Calculations on Sn₄Ge₂Se₃Te₃ (space group P2/m) (under 4 GPa pressure) with PBEsol yield a volume of 25.2 Å³ per atom. With PET-OMat-S (machine-learned potential), we obtain for NbMo₅IrPt (space group Pmm2) a volume of 15.9 Å³ per atom. With LDA, we obtain for VMoN₂ (space group P6̄m2) a volume of 9.0 Å³ per atom. With vdW-DF2, we obtain for Li₂CdZnF₆ (space group R3) (-1% (112̄0) biaxial strain) an energy relative to the unstrained cell of 0.604 meV/atom and a mean in-plane stress, positive in tension of -0.879 GPa. Calculations on Gd₂O₂Te (space group I4/mmm) with r2SCAN yield a lowest optical phonon at the zone centre (negative if imaginary) of 65.78 cm⁻¹. Calculations on CaAl₂Si₂ (space group P3̄m1) with PBEsol yield a lattice constant a of 4.131 Å, a lattice constant c of 6.982 Å, a density of 2.417 g/cm³ and a mean distance to the nearest neighbour of 2.602 Å. Experiment gives CaAl2Si2 (P-3m1) a = 4.13, c = 7.145 Å (single crystal, single-crystal X-ray diffraction). With PET-OMAD-S+D3(BJ) (machine-learned potential), we obtain for cubic CsPbCl₃ a shear modulus (Hill average) of 9.91 GPa, a Young's modulus (Hill average) of 26.37 GPa, an elastic constant C11 of 64.88 GPa, an elastic constant C12 of 6.26 GPa, an elastic constant C44 of 3.80 GPa and a Poisson's ratio (Hill average) of 0.330. When CsPbCl3 (Pm-3m) is measured, the shear modulus is 5.67 GPa (cubic perovskite, 323 K, Hill average of single-crystal constants, pulse ultrasonic elastic constants), the C44 is 5.04 GPa (by ultrasound) and the Poisson's ratio is 0.373 (cubic perovskite, single crystal, 323 K, isotropic Hill average from single-crystal elastic constants, ultrasonic pulse). Calculations on ordered Si₀.₅Ge₂.₅N₄ (space group Pm) (+1.6% (001) biaxial strain) with PBE+D3(BJ) yield a computed band gap of 2.32 eV. Calculations on Ge5Si (space group Imm2) with PBEsol yield a lowest optical phonon at the zone centre (negative if imaginary) of 76.00 cm⁻¹. With PBE, we obtain for Mg₃MnAl₉Si₅ (space group P6̄2m) a formation energy of -0.09 eV per atom. With PBEsol, we obtain for Ca2ZrTiO6 (space group P4/mmm) (remark: doubtful) a hole mass (harmonic mean over directions) of 1.433 m_e. With r2SCAN, we obtain for V₃Ga (space group Cmmm) a density of states within about 0.2 eV of the Fermi level of 0.904 states/eV per atom and a mean Fermi velocity of 3.250 10⁵ m/s. With PBE, we obtain for MgCo₆Sn₆ (space group P6/mmm) a density of states within about 0.4 eV of the Fermi level of 0.771 states/eV per atom. Calculations on ordered ZnSe₀.₅Te₀.₅ (space group P3m1) (-1.5% (112̄0) biaxial strain, out-of-plane dimension fixed) with PET-MAD-S 1.6 (machine-learned potential) yield an energy relative to the unstrained cell of 4.698 meV/atom and a mean in-plane stress, positive in tension of -2.033 GPa. Calculations on 2H-WSe₂ (-3% (0001) biaxial strain) with GFN1-xTB (tight binding) (remark: doubtful) yield a hole mass (harmonic mean over directions) of 0.684 m_e. Experiment gives WSe2 (1H monolayer, P63/mmc) a hole mass of 0.4 m_e (monolayer, doped, scanning SET compressibility). With PBE, we obtain for V₁₀CoBiSb₄ (space group I422) a formation energy of 0.03 eV per atom. Calculations on a 2D sheet of WS₂ (+3% in-plane biaxial strain) with r2SCAN yield a lowest optical phonon at the zone centre (negative if imaginary) of 282.5 cm⁻¹. Calculations on Ti₂Pt₂SiGe (space group P4̄m2) (+1.6% (001) biaxial strain, out-of-plane dimension fixed) with PET-OMat-S (machine-learned potential) yield an energy relative to the unstrained cell of 9.230 meV/atom and a mean in-plane stress, positive in tension of 5.080 GPa. With PBE, we obtain for YF3 (space group Pm-3m) a volume of 20.9 Å³ per atom. In experiments on YF3 (Pnma), the volume is 11.96 Å³/atom (diffraction). Calculations on CuAgCl2 (space group P-4m2) (at 2 GPa) with PBE0 yield a computed smallest direct gap of 2.766 eV. Calculations on orthorhombic La₂Ti₂O₇ (space group Cmc2₁) (-1% (010) biaxial strain) with PBEsol yield a volume of 12.3 Å³ per atom. In experiments on unstrained La2Ti2O7 (P21), the volume is 12.65 Å³/atom (diffraction). With PBE, we obtain for MnRh₆Co (space group P6̄m2) (under uniaxial strain of -2.4% in the [11̄00] direction) a volume of 13.5 Å³ per atom. With AM05, we obtain for GeMoN2F4 (space group Amm2) (remark: doubtful) an electron effective mass of 3.95 electron masses. With PBE+U, we obtain for Mg₂NiAs₂O₈ (space group P2₁/c) a lattice constant a of 5.369 Å, a lattice constant b of 8.408 Å, a lattice constant c of 9.099 Å and a β of the conventional cell of 120.2 °. With PBEsol, we obtain for rock-salt GeC (space group Fm-3m) (-3% biaxial strain in the (001) plane) a lowest optical phonon at the zone centre (negative if imaginary) of -254.3 cm⁻¹. With PBEsol, we obtain for ordered AlP₀.₅As₀.₅ (space group R3m) a static dielectric constant of 11.0. With LDA, we obtain for Ca₆SiGeO₂ (space group Imm2) (remark: doubtful: it includes the strain energy of another functional's geometry) a formation energy of -1.70 eV per atom. With PBEsol, we obtain for Sc₂C (space group P3̄m1) a lattice constant a of 3.291 Å, a lattice constant c of 5.627 Å, a density of 3.207 g/cm³ and a mean distance to the nearest neighbour of 2.260 Å. Calculations on In2GaAlSb4 (space group R3m) (-1.5% uniaxial strain along [11-20], other dimensions held) with LDA yield an energy relative to the unstrained cell of 1.950 meV/atom and a uniaxial stress, positive in tension of -1.381 GPa. Calculations on ordered Ge₀.₂₅Si₀.₇₅O₂ (space group Cmmm) (+3% (010) biaxial strain) with HSE06@PBE yield a computed band gap of 4.81 eV. Calculations on InScAl2N4 (space group P3m1) (+2% biaxial strain in the (10-10) plane) with PBE yield a computed smallest direct gap of 1.369 eV. Calculations on hexagonal CdS (+1.5% (0001) biaxial strain) with PBE yield a lattice constant a of 4.267 Å, a lattice constant c of 6.748 Å, a density of 4.510 g/cm³, a mean distance to the nearest neighbour of 2.583 Å, a shortest distance from S to its first shell of neighbours of 2.583 Å and a longest distance from S to its first shell of neighbours of 2.587 Å. In the lab, unstrained CdS (P63mc) shows a = 4.136, c = 6.714 Å. In the lab, unstrained CdS (greenockite, hexagonal, P63mc) shows a density of 4.82 g/cm³.